DFT results

When unstrained HfO2 (P21/c) is measured, the volume is 11.53 Å³/atom (diffraction). Calculations on polar orthorhombic hafnium oxide in #29 ([010] axis strained uniaxially by +1.6%) with PBEsol yield a volume of 11.0 Å³ per atom. With r2SCAN, we obtain for Hf4C3N in #221 a volume of 12.2 Å³ per atom. With PET-MAD-S 1.6 (machine-learned potential), we obtain for La2NCl3 in Ibam (+1% biaxial strain in the (001) plane) a volume of 24.9 Å³ per atom. Calculations on Co2GaAl in P4/mmm (+0.8% biaxial strain in the (100) plane) with PBEsol yield a volume of 11.6 Å³ per atom. Experiment gives MgSiO3 (R-3) at ambient pressure a volume of 8.75 Å³/atom (diffraction). Calculations on magnesium metasilicate ilmenite (under 2.5 GPa) with PET-OMat-S (machine-learned potential) yield a volume of 9.0 Å³ per atom. With PET-OMat-S (machine-learned potential), we obtain for Ca2TiSnO6 in #123 (under 6 GPa) a volume of 12.2 Å³ per atom. Measurements on unstrained Fe (Im-3m) find a volume of 11.64 Å³/atom (10 K, diffraction). Calculations on bcc iron (biaxial ε_∥ = +1.5%, (111) plane) with MEAM (force field) yield a volume of 12.0 Å³ per atom. With PBEsol, we obtain for HfTiC2 in C2/m (+1.2% biaxial strain in the (100) plane) a volume of 11.3 Å³ per atom. Calculations on YGe3 in #63 (biaxial ε_∥ = -3%, (001) plane) with LDA yield a volume of 18.8 Å³ per atom. With PBEsol, we obtain for Pd3Zn3SnGe in #6 (biaxial ε_∥ = +1.2%, (001) plane) a volume of 15.4 Å³ per atom. With PBEsol, we obtain for TiMoN in Imma (-0.5% uniaxial strain along [010]) a volume of 11.8 Å³ per atom. With PBE, we obtain for Sr2HfRuO6 in #123 (biaxial ε_∥ = -2.4%, (100) plane) a volume of 12.9 Å³ per atom. With PET-MAD-S 1.6 (machine-learned potential), we obtain for β-Ge3N4 in P63/m (+2% uniaxial strain along [0001]) a volume of 12.4 Å³ per atom. As measured, ZrRuSi (P-62m) at ambient pressure has a volume of 15.78 Å³/atom (diffraction). Calculations on ZrRuSi in #189 (under 3 GPa) with PET-MAD-S 1.6 (machine-learned potential) yield a volume of 15.6 Å³ per atom. With PBEsol, we obtain for aluminum phosphide in #187 a volume of 16.5 Å³ per atom. With MACE-MPA-0 (machine-learned potential), we obtain for HfNbTi2Si4 in Pmmm (-0.75% biaxial strain in the (100) plane) a volume of 15.6 Å³ per atom.